We ran WC on alpha′-Ag3In and found that its density of electronic states g(E) within roughly 0.2 eV on either side of the Fermi level is 0.309 states/eV per atom and its average vF is 12.10 10⁵ m/s.
We ran GGA-PBEsol on Au2SrSnO4 in P-3m1, trigonal (+3.6% biaxial strain in the (10-10) plane) (remark: doubtful: the average over energy may be far from the value at the Fermi level itself, and can even change the other way) and found that its density of electronic states g(E) within roughly 0.2 eV on either side of the Fermi level is 0.709 states/eV per atom.
We ran r²SCAN on ZnAl2GeO6 in P-6m2, hexagonal and found that its density of electronic states g(E) within roughly 0.2 eV on either side of the Fermi level is 0.069 states/eV per atom.
When InTl3C3 in P-6m2, hexagonal is calculated with PW91, the density of electronic states g(E) within roughly 0.2 eV on either side of the Fermi level is 0.190 states/eV per atom.
When ScBiFe2O6 in P4/mmm, tetragonal is calculated with GGA-PBEsol, the density of electronic states g(E) within roughly 0.2 eV on either side of the Fermi level is 0.564 states/eV per atom, the spin polarisation in the vicinity of the Fermi level is -72.75 % and the maximum spin magnetic moment on a single atom is 2.286 μ_B.
We ran GGA-PBE on ZrNiAl in P-62m, hexagonal and found that its density of electronic states g(E) within roughly 0.2 eV on either side of the Fermi level is 0.540 states/eV per atom.
When a freestanding sheet of NbSnSe2Te2 (+4.8% biaxial strain in its plane) is calculated with GGA-PBE, the density of electronic states g(E) within roughly 0.2 eV on either side of the Fermi level is 0.447 states/eV per atom, the strain energy is 30.17 meV/atom and the mean in-plane stress (σxx + σyy)/2 (negative in compression) is 1.959 N/m.
We ran revPBE on Nb2WMo2 in I4/mmm, tetragonal and found that its density of electronic states g(E) within roughly 0.2 eV on either side of the Fermi level is 0.540 states/eV per atom.
When WReS2Te2 in P-6m2 is calculated with GGA-PBE, the density of electronic states g(E) within roughly 0.2 eV on either side of the Fermi level is 0.332 states/eV per atom.
We ran GGA-PBE on LaYRu4Sb4 in C2/m, monoclinic (+0.75% uniaxial strain along [001]) and found that its density of electronic states g(E) within roughly 0.2 eV on either side of the Fermi level is 0.477 states/eV per atom, its strain energy is 0.363 meV/atom and its uniaxial stress (+ tensile, − compressive) is 0.776 GPa.
When Pb2HgH6 in I4/mmm, tetragonal is calculated with AM05, the density of electronic states g(E) within roughly 0.2 eV on either side of the Fermi level is 0.193 states/eV per atom.
We ran GGA-PBEsol on Tl2PBr in P4/mmm, tetragonal and found that its density of electronic states g(E) within roughly 0.2 eV on either side of the Fermi level is 0.420 states/eV per atom and its average vF is 6.405 10⁵ m/s.
When WGeSi in P4/mmm, tetragonal is calculated with GGA-PBE, the density of electronic states g(E) within roughly 0.2 eV on either side of the Fermi level is 0.174 states/eV per atom.
When Zr2CN in P4/mmm (+3% uniaxial strain along [001]) is calculated with r²SCAN, the density of electronic states g(E) within roughly 0.2 eV on either side of the Fermi level is 0.245 states/eV per atom, the average vF is 8.338 10⁵ m/s, the strain energy is 14.91 meV/atom and the uniaxial stress (+ tensile, − compressive) is 12.11 GPa.
We ran rSCAN on TaMoSe3Te in P3m1, trigonal and found that its density of electronic states g(E) within roughly 0.2 eV on either side of the Fermi level is 0.443 states/eV per atom.
We ran GGA-PBEsol on a freestanding sheet of Fe2AsI and found that its density of electronic states g(E) within roughly 0.2 eV on either side of the Fermi level is 0.705 states/eV per atom, its spin polarisation in the vicinity of the Fermi level is 19.68 % and its maximum spin magnetic moment on a single atom is 2.302 μ_B.
When hexagonal close-packed nickel (-2.4% biaxial strain in the (11-20) plane, other dimensions held) is calculated with GGA-PBE, the density of electronic states g(E) within roughly 0.2 eV on either side of the Fermi level is 1.878 states/eV per atom, the average vF is 2.231 10⁵ m/s, the spin polarisation in the vicinity of the Fermi level is -82.57 % and the maximum spin magnetic moment on a single atom is 0.666 μ_B. Measurements on unstrained Ni (Fm-3m) find an ordered moment of 0.6 μB (for Ni, reduced to saturation at 0 K).
When Fe2Co2PdNi3 in Pmm2, orthorhombic (+3% shear strain between [100] and [010]) is calculated with GGA-PBEsol, the density of electronic states g(E) within roughly 0.2 eV on either side of the Fermi level is 0.760 states/eV per atom, the spin polarisation in the vicinity of the Fermi level is -57.24 %, the maximum spin magnetic moment on a single atom is 2.911 μ_B, the strain energy is 4.709 meV/atom and the shear stress component is 4.433 GPa.
We ran revPBE on Ag2MnSnS4 in I-42m, tetragonal (remark: doubtful) and found that its density of electronic states g(E) within roughly 0.2 eV on either side of the Fermi level is 0.066 states/eV per atom and its spin polarisation in the vicinity of the Fermi level is 19.62 %.
When ZrHfSiGe in Pmmm, orthorhombic (on the lattice of ZrTiSiGe) is calculated with GGA-PBEsol, the density of electronic states g(E) within roughly 0.2 eV on either side of the Fermi level is 0.392 states/eV per atom and the average vF is 4.879 10⁵ m/s.
We ran GGA-PBEsol on Pb2CGe in P-4m2, tetragonal and found that its density of electronic states g(E) within roughly 0.2 eV on either side of the Fermi level is 0.316 states/eV per atom.
We ran revTPSS on face-centered cubic platinum (at 4.5 GPa) and found that its density of electronic states g(E) within roughly 0.2 eV on either side of the Fermi level is 1.712 states/eV per atom, its average vF is 4.459 10⁵ m/s, its free-carrier plasma energy averaged over all directions is 9.013 eV and its directionally averaged resistivity–mean free path product is 3.478 10⁻¹⁶ Ω m². Experiment gives Pt (Fm-3m) at ambient pressure a plasma energy of 5.1 eV.
We ran GGA-PBE on AgIn in P4/mmm, tetragonal and found that its density of electronic states g(E) within roughly 0.2 eV on either side of the Fermi level is 0.349 states/eV per atom and its average vF is 12.37 10⁵ m/s.
We ran GGA-PBE on Zr3Cu4Ge2 in P-62m, hexagonal (+2% uniaxial strain along [1-100], other dimensions held) and found that its density of electronic states g(E) within roughly 0.2 eV on either side of the Fermi level is 0.383 states/eV per atom.